formula; space group; system; method; remark; result; experiment
HfZr2MoC4; Cm; -; PET-OMAD-S (machine-learned potential); -; lowest zone-centre optic mode frequency (negative when imaginary) 126.3 cm⁻¹; -
Ta2NbC3(001) surface; I4/mmm; 6.7 Å film; PBE; -; mean density of states in a window of roughly ±0.2 eV centred on E_F 0.383 states/eV per atom; -
ordered Sc0.75Al0.25N; Cmmm; S_N (next to 1 Al and 5 Sc), 1 in 16; PET-MAD-S 1.6 (machine-learned potential); -; energy of substitution 1.7 eV; -
Co2InSb(100) surface; C2/m; 12.1 Å film; MACE-MPA-0 (machine-learned potential); -; E_surf 1.1 J/m^2; -
rock-salt SrS; -; Cl_S, 1 in 16; vdW-DF-C09; doubtful; "total magnetic moment per cell 0.040 Bohr magnetons; largest atomic spin magnetic moment 0.003 Bohr magnetons"; -
BiSb3Se3Te3; Pm; sheet, 2 layers; HSE06@PBE; -; computed band gap 0.6 eV; -
GeSi3; R3m; neutral Ge vacancy, under +1.5% of biaxial strain in the (0001) plane ({111} on the underlying cubic axes), 28-atom cell; HSE06; -; "computed max. energy gap near E_F 0.621 eV; computed energy gap between occupied and unoccupied states 0.000 eV"; -
LiBeAs; P4/nmm; V_As^×, 48-atom cell, from the pure elements; LDA; doubtful: it includes the strain energy of another functional's geometry; E_form 3.9 eV; -
ZnSiO3; R32; -; PBE; -; average volume per atom 9 Å³ per atom; ZnSiO3 (C2/c): volume = 11.05 Å³/atom (diffraction)
HfZrN2; P-6m2; (11-20) surface, 6.3 Å film; PBEsol; -; E_surf 2.8 J/m^2; -
Pb3Sn3S3TeSe2; Cm; -; r2SCAN+rVV10; -; E_form -0.5 eV atom⁻¹; -
monoclinic HfO2; -; V_O^× (3-fold site), 24-atom cell; PBEsol; -; "computed max. energy gap near E_F 2.809 eV; computed energy gap between occupied and unoccupied states 0.897 eV"; undoped HfO2 (monoclinic, P21/c): band gap = 5.8 eV
ordered Na0.5Li0.5Nb2O5; C2/m; -; BLYP; doubtful: it includes the strain energy of another functional's geometry; E_form -2.7 eV atom⁻¹; -
HfTiTe4; P-3m1; Nb substituting for Hf, 1 in 4; PBE+D3(BJ); -; "lattice parameter a 3.757 Å; c lattice constant 12.93 Å; mean distance between the dopant and its 6 nearest neighbours 2.818 Å; per-atom volume change ΔV/V_0 -1.802 %"; -
Co3Mn; Pm-3m; -; PBEsol; doubtful; "lattice parameter a 3.425 Å; crystallographic density D_x 9.580 g/cm3; mean distance to the closest neighbouring atom 2.422 Å; minimum distance between any two atoms 2.422 Å"; -
Cu2Al3(010) surface; C2/m; 13.1 Å film; PET-MAD-S 1.6 (machine-learned potential); -; E_surf 1.3 J/m^2; -